DFT results

| Compound | Space group | Theory | Magnetic moment per atom [μ_B/atom] | experiment |
|---|---|---|---|---|
| Ag2Mn3V3O12 | C2/c | r²SCAN+U | 0.70 | - |
| RbCe2Se3 | P6_3/mmc | r²SCAN+rVV10 | 0.00 | - |
| CoRh2Ir9 | P4/mmm | DFT-r2SCAN | 0.00 | - |
| Mn3Rh | Immm | DFT-r2SCAN | 0.00 | - |
| VSnSb | Fmmm | DFT-r2SCAN | 0.00 | - |
| CaCr2As2 | I4/mmm | DFT-r2SCAN | 0.00 | - |
| AgB2O4 | I-42d | DFT-r2SCAN | 0.10 | - |
| K3PdSc2O6 | C2/m | DFT-r2SCAN | 0.00 | - |
| L10 CoNi | P4/mmm | DFT-r2SCAN | 1.29 | CoNi (alloy, Fm-3m): saturation moment per atom 1.235 μB (magnetic induction) |
| YFeC | P4_2/mmc | DFT-r2SCAN | 0.00 | - |
| RaFe2Se3 | Pm | r²SCAN+rVV10 | 0.00 | - |
| Ra2Am(BO3)2 | C2/m | DFT-r2SCAN | 0.64 | - |